DFT-r2SCAN run on RaRh2Ge2 (I4/mmm) finished: volume = 22.5 Å³ per atom
r2SCAN+rVV10 run on Li3BiTe3 (R3c) finished: volume = 28.3 Å³ per atom
DFT-r2SCAN run on Sr2YbTl2H2 (I4/mmm) finished: volume = 24.4 Å³ per atom
DFT-r2SCAN run on PtZnSi (Pnma) finished: volume = 14.8 Å³ per atom
DFT-r2SCAN run on Pd2GaAl (P4/mmm) finished: volume = 14.3 Å³ per atom
r2SCAN+rVV10 run on YScCF2 (P3m1) finished: volume = 13.2 Å³ per atom
DFT-r2SCAN run on LaRuIrBe2 (I-4m2) finished: volume = 16.7 Å³ per atom
r2SCAN+rVV10 run on NaPd2S3 (P63mc) finished: volume = 19.8 Å³ per atom
DFT-r2SCAN run on lutetium disilicate (C2/m) finished: volume = 12.5 Å³ per atom; vs experiment: volume = 12.51 Å³/atom (293 K, diffraction)
r2SCAN+rVV10 run on breithauptite (nickel monoantimonide) finished: volume = 16.9 Å³ per atom; vs experiment: volume = 17.22 Å³/atom (diffraction)
optB86b-vdW run on HfTaTe (P4/nmm) finished: volume = 22.8 Å³ per atom
DFT-r2SCAN run on TbCo2Si2 (I4/mmm) finished: volume = 14.5 Å³ per atom; vs experiment: volume = 14.82 Å³/atom (diffraction)
DFT-r2SCAN run on Ni3ZnGaGe (P-6m2) finished: volume = 13.8 Å³ per atom
DFT-r2SCAN run on PdSiS (Pca21) finished: volume = 16.4 Å³ per atom
r2SCAN+rVV10 run on MgRuRhSb (P4/nmm) finished: volume = 15.3 Å³ per atom
DFT-r2SCAN run on lanthanum(III) fluoride (Pmmn) finished: volume = 12.7 Å³ per atom; vs experiment: LaF3 (P-3c1): volume = 13.80 Å³/atom (diffraction)
DFT-r2SCAN run on AgScSeS (F-43m) finished: volume = 20.6 Å³ per atom
DFT-r2SCAN run on SrRhSi3 (I4mm) finished: volume = 18.1 Å³ per atom
DFT-r2SCAN run on Ra2NiPt (P-3m1) finished: volume = 31.0 Å³ per atom
DFT-PBEsol run on hafnium dodecaboride (Fm-3m) finished: volume = 7.6 Å³ per atom
DFT-r2SCAN run on CaMg(TeO3)2 (R-3) finished: volume = 14.4 Å³ per atom
optB86b-vdW run on InGaS3 (R3m) finished: volume = 22.1 Å³ per atom
DFT-r2SCAN run on LaPd6In8Pb2 (I4/mmm) finished: volume = 21.4 Å³ per atom
DFT-r2SCAN run on CsCuO2 (Cmcm) finished: volume = 21.9 Å³ per atom; vs experiment: volume = 21.59 Å³/atom (diffraction)